Simulation summary

We ran r²SCAN on NiAgCu2Al6 (P3m1, no. 156) and found that its elastic stiffness c33 is 259.4 GPa, its elastic stiffness c44 is 60.53 GPa, its Poisson's ratio (Voigt–Reuss–Hill average) is 0.266, its polycrystalline longitudinal sound velocity is 6.411 km/s, its polycrystalline transverse sound velocity is 3.618 km/s and its Debye temperature ΘD from the average sound velocity is 486.1 K.
We ran r²SCAN+rVV10 on RhMnNi2Se8 (C2/m, no. 12) (remark: not the ground state) and found that its atomic volume is 19.2 A^3/atom.
We ran r²SCAN on Y4SiGeTe2 (Imma) (Imma order with 62% unlike pairs) and found that its formation energy is -1.32 eV/atom.
We ran HSE on Sn3Ge2Si7 (P3m1) (-1% biaxial strain in the (11-20) plane) and found that its computed Eg is 0.64 eV.
We ran HSE on HgSc2Zr (P4/mmm, no. 123) and found that its mean density of states in a window of roughly ±0.2 eV centred on EF is 0.564 states/eV per atom and its average vF is 3.826 10⁵ m/s.
When SrCaMg4O6 (C2/m, no. 12) (+1.5% biaxial strain parallel to (001)) is calculated with HSE, the atomic volume is 12.1 A^3/atom.
We ran GFN1-xTB (tight binding) on ZrSi3CGe3 (P3m1, no. 156) (remark: without LO-TO splitting) and found that its highest optical phonon frequency at Γ is 847 cm⁻¹.
When Pd2NiPtGe2 (P-4m2) is calculated with WC, the mean density of states in a window of roughly ±0.2 eV centred on EF is 0.193 states/eV per atom.
We ran HSE on Mo3IrPtAl3 (P3, no. 143) (58% unlike-species pairs, P3 ordering) (remark: doubtful: it includes the strain energy of another functional's geometry) and found that its total energy with respect to the R3-ordered phase is -7.737 meV atom⁻¹.
When ZnGeO3 (P2_1/m, no. 11) is calculated with LDA (remark: doubtful: it includes the strain energy of another functional's geometry), the formation energy is -1.79 eV/atom.
When Au6InSb (Pmm2, no. 25) (uniaxial strain ε = -3% along [100]) is calculated with HSE (remark: doubtful: the k-mesh, or the interpolation on it, may be too coarse), the mean density of states in a window of roughly ±0.2 eV centred on EF is 0.256 states/eV per atom.
When MgCu2HfSe4 (I-4) is calculated with PET-OMAD-S (machine-learned potential), the atomic volume is 23.3 A^3/atom.
We ran PBEsol+SOC on Cu3Au-type Ni3Sn (+0.5% biaxial strain parallel to (001)) and found that its average vF is 1.435 10⁵ m/s.
When CrPt6Mn (P4/mmm, no. 123) is calculated with PET-OMat-S (machine-learned potential), the formation energy is -0.31 eV/atom.
When AlB3NP3 (Pm) is calculated with BEEF-vdW, the formation energy is -0.12 eV/atom.
We ran r²SCAN on Ga5NP4 (Imm2) (on the lattice of Ga5NAs4) and found that its average nearest-neighbor distance is 2.268 Å and its average nearest-neighbor distance at the 4-coordinate P site is 2.418 Å.
When Ta3Au (Cmmm, no. 65) (at 8 gigapascals) is calculated with LDA, the atomic volume is 16.4 A^3/atom. In the lab, Ta3Au (Pm-3n) at ambient pressure shows a volume of 17.78 Å³/atom (diffraction).
We ran HSE on CaAs2O4 (I4/mmm, no. 139) and found that its computed lowest direct band-gap energy E_dir is 2.088 eV and its hole effective mass (harmonic mean over directions) is 0.604 mₑ.
We ran GGA-PBEsol on CsNaZn2P2 (P4mm, no. 99) and found that its atomic volume is 23.4 A^3/atom.
We ran GGA-PBEsol on Cu2CdSnS4 (P1, no. 1) and found that its mean density of states in a window of roughly ±0.4 eV centred on EF is 0.293 states/eV per atom and its total energy with respect to the I-42m-ordered phase is 73.36 meV atom⁻¹.
When GaS (R-3m) (-1.2% uniaxial strain along [11-20]) is calculated with B3PW91, the computed Eg is 2.94 eV. Experiment gives GaS (3-layer polytype, R-3m) a band gap of 2.55 eV (film, room-temperature photoluminescence).
We ran rVV10 on C6H10Cl4N4Ni (P-1, no. 2) and found that its GH is 6.30 GPa, its modulus of elasticity (Hill average) is 16.60 GPa and its Poisson's ratio (Voigt–Reuss–Hill average) is 0.318.
We ran r²SCAN on Fe13Ge3 (Pm-3m, no. 221) and found that its mean density of states in a window of roughly ±0.4 eV centred on EF is 0.637 states/eV per atom, its DOS spin polarization near EF is -44.73 % and its largest atomic spin magnetic moment is 2.882 μB.
We ran optPBE-vdW on Nb3Si5C8 (P3m1, no. 156) and found that its mean density of states in a window of roughly ±0.4 eV centred on EF is 0.366 states/eV per atom.